r2SCAN predicts that CsC6O3NH4 in P21/c has an average volume per atom of 12.8 Å3/atom. Experiment gives CsC6O3NH4 (P21/c) a volume of 12.73 Å³/atom (296 K, diffraction).
r2SCAN predicts that Ac$_{3}$Se$_{4}$ in #220 has an average volume per atom of 29.6 Å3/atom.
r2SCAN gives WMn$_{11}$P$_{23}$N in #1 an average volume per atom of 13.5 Å3/atom.
a hydrogen-like model (on r²SCAN+rVV10's band mass) predicts that a N vacancy defect (Vac$_{N}$) in Zn$_{4}$In$_{3}$Al$_{3}$Sb$_{2}$N$_{12}$ in #1 (remark: a hydrogen-like estimate) has a donor level below the CBM (DD-RSH-CAM) of 0.02 eV and a DD-RSH-CAM energy separation between the deepest anion vacancy level and the nearer band edge of 0.02 eV.
HSE06 predicts that In3AlAs4 in P-43m has a computed min. direct gap of 1.03 eV and a computed E$_{g}$ (with SOC) of 0.91 eV.
r2SCAN predicts that the (0001) surface of NdSb5O12 in R-3m (on: cation) has a NH$_{3}$ adsorption energy (ΔE$_{ads}$) at a cationic metal or metalloid center of -0.72 eV.
HSE06 with spin-orbit coupling where it matters, at 300 K gives CaGaAl$_{3}$O$_{7}$ in #5 (carriers: electrons) a density of states effective mass for electrons m$_{de}$ with the HSE06 hybrid functional of 0.43 m0.
r2SCAN gives RuRhIr2Pt2 in P2/m an average volume per atom of 14.4 Å3/atom.
r2SCAN predicts that Mn$_{3}$N(11$\bar{2}$1) surface in #182 has a work function Φ of 4.07 eV.
PBEsol gives LaMo6Se6S2 in R-3 a shear modulus of 44 GPa and a modulus of elasticity of 113 GPa.
r2SCAN predicts that Rb$_{2}$HfO$_{2}$(O$_{2}$) in #63 has a ΔH$_{f}$ of -2.29 eV per atom.
r²SCAN+rVV10 gives MnTa3N4 in Cmcm an average volume per atom of 10.5 Å3/atom.
r2SCAN predicts that KBaCuSnSe$_{4}$ in #23 has a ΔH$_{f}$ of -1.07 eV per atom.
r2SCAN gives CaFe4Si2 in P42/mnm a max. atomic moment of 2.60 Bohr magnetons, a magnetization of 1.11 T, an abs((N_↑ − N_↓)/(N_↑ + N_↓)) at E$_{F}$ of 25 % and an energetic preference for ferromagnetism over the lowest-lying alternative ordering of 13 meV per magnetic atom.
r²SCAN+rVV10 predicts that Li$_{4}$CuGa$_{2}$SbS$_{8}$ in #7 has a shear modulus of 21 GPa and a modulus of elasticity of 55 GPa.
r2SCAN gives AgAsBa₂Li₂Te₂ in P6₃/mmc a high-frequency dielectric constant ε$_{∞}$ (r2SCAN) of 7.49.
HSE06 gives KSnP in P63mc a computed min. direct gap of 1.47 eV and a computed E$_{g}$ (with SOC) of 1.46 eV.
r2SCAN predicts that AuPaN$_{2}$ in #166 (elements: metals) has a lowest energy change on exchanging the positions of two dissimilar atoms of 5.89 eV.
r2SCAN gives ScZrCu$_{2}$As$_{3}$ in #186 a computed band gap E$_{g}$ of 0.00 eV.
r2SCAN gives MnFeGa$_{2}$(111) surface in #123 an E$_{surf}$ of 1.27 J m-2.
r2SCAN gives HfTaRu$_{2}$(211) surface in #225 a work function Φ of 3.90 eV.
GW (G₀W₀@r²SCAN) predicts that wurtzite-derived BeSiN$_{2}$ has a computed band gap E$_{g}$ of 7.41 eV.
r2SCAN gives MnTa$_{3}$O$_{6}$ in #71 a formation energy ΔE$_{cp}$ relative to the most competing phases of 34 meV/atom and a D(E$_{F}$) of 0.20 per eV per atom.
r2SCAN gives LiYSnWO$_{6}$ in #4 a ΔH$_{f}$ of -2.52 eV per atom.